Simulation summary

formula & symmetry & system & functional & remark & result & lab value \\
\hline
Co3 Fe4 & R3̄m & - & PBEsol+DMFT & - & largest lasting moment of a d shell in the paramagnet 2.322 μB; largest instantaneous moment of a d shell 2.626 μB & - \\
Cr3Si-type V₃Ni & - & tungsten on the nickel site, 1 in every 8 substituted & TPSS & doubtful: it includes the strain energy of another functional's geometry & substitution energy 0.74 eV & - \\
Al1 In1 Se2 (001) surface & C2/c & 22.1 Å thick & TASK & - & calculated band gap 1.69 eV & - \\
trigonal K₂SiH₆ & - & neutral missing potassium atom, supercell size: 54 atoms & TASK & - & net spin moment of the cell 0.992 μB; largest spin moment on one atom 0.013 μB & - \\
Au1 Cu1 La1 Pt1 & Cmc2₁ & - & AM05 & doubtful: it includes the strain energy of another functional's geometry & formation energy -0.58 eV per atom & - \\
modified-fluorite RuO₂ & - & - & r2SCAN & - & lattice constant a 4.838 Å & a = 4.859 Å (time-of-flight neutron powder diffraction) \\
Ca3 Sr4 Zn2 & C2/m & - & PBEsol & - & density of states within about 0.2 eV of the Fermi level 1.257 states/eV per atom; shear modulus (Hill average) 4.56 GPa; Young's modulus (Hill average) 12.56 GPa; Poisson's ratio (Hill average) 0.378; longitudinal speed of sound in a polycrystal 2.876 km/s; transverse speed of sound in a polycrystal 1.272 km/s & - \\
Hf1 Sn1 Zr1 & P31m & - & HSE06 & - & density of states within about 0.4 eV of the Fermi level 0.422 states/eV per atom & - \\
Ga3 Ge2 Nb1 O14 Sr3 & P321 & cobalt on the gallium site, 1 in every 6 substituted & r2SCAN & doubtful: two programs disagree under PBEsol & net spin moment of the cell 4 μB; largest spin moment on one atom 2.926 μB & - \\
luzonite Cu₃AsS₄ & - & selenium on the arsenic site, 1 in every 4 substituted & N12 & doubtful: it includes the strain energy of another functional's geometry & substitution energy 1.70 eV & - \\
Br3 Hg2 Te1 & P2₁/c & indium on the mercury site (4-fold site), 6.25% In substitution & r2SCAN+D3(BJ) & - & lattice constant a 7.549 Å; lattice constant b 10.14 Å; lattice constant c 11.56 Å; mean distance from the doped site to its 4 nearest neighbours 2.885 Å; change in volume per atom 0.362 % & - \\
In2 Mg1 O6 V1 & R3 & - & r2SCAN & - & largest spin moment on one atom 0.890 μB & - \\
NiAs-type ScTe & P63/mmc & B substituting for Te, 5.56% B & HISS & - & density of states within about 0.4 eV of the Fermi level 0.418 states/eV per atom & - \\
In2Al5P2As5 & R3m & S substituting for As (site 1 of 5), 1 in 20 & PET-MAD-S 1.6+D3(BJ) (machine-learned potential) & - & substitution energy -0.66 eV & - \\
At1 Co1 O6 Pb1 (112̄0) surface & P312 & 5.2 Å thick & SOGGA & - & calculated smallest direct gap 0.230 eV & - \\
Au1 Ca6 Pt5 (001) surface & Immm & 14.7 Å thick & r2SCAN & - & density of states within about 0.2 eV of the Fermi level 0.189 states/eV per atom & - \\
Fe3 P1 W2 & P6₃/mmc & - & PBEsol & - & lattice constant a 4.717 Å; lattice constant c 7.272 Å & - \\
Mg1 O4 Sn3 & C2/m & two-dimensional crystal, 2 layers thick & r2SCAN+D3(BJ) & - & electron affinity 3.02 eV & - \\
Ca1 Ir1 Mg2 (100) surface & Cmcm & 10.6 Å thick & r2SCAN & - & calculated band gap 0.00 eV & - \\
Co1 Cu4 Pt3 & P1̄ & - & PBEsol & - & density of states within about 0.4 eV of the Fermi level 0.723 states/eV per atom; spin polarisation near the Fermi level -41.51 %; largest spin moment on one atom 1.715 μB & - \\
CrB-type ZrSi & - & - & AM05 & - & density of states within about 0.4 eV of the Fermi level 0.347 states/eV per atom & - \\
In1 Sb1 Se1 Te2 & - & neutral missing selenium atom in a sheet, supercell size: 35 atoms & HSEsol & doubtful & electron affinity 4.58 eV & - \\
Zr6AuBi2 & P31m & neutral Au-on-Zr antisite (11-fold site), 27-atom cell, from the pure elements & PBEsol & - & formation energy 1.31 eV & - \\
Rb2PdF3Cl & Amm2 & neutral Pd interstitial, 28-atom cell & HSE06 & - & calculated gap between filled and empty levels 1.832 eV & - \\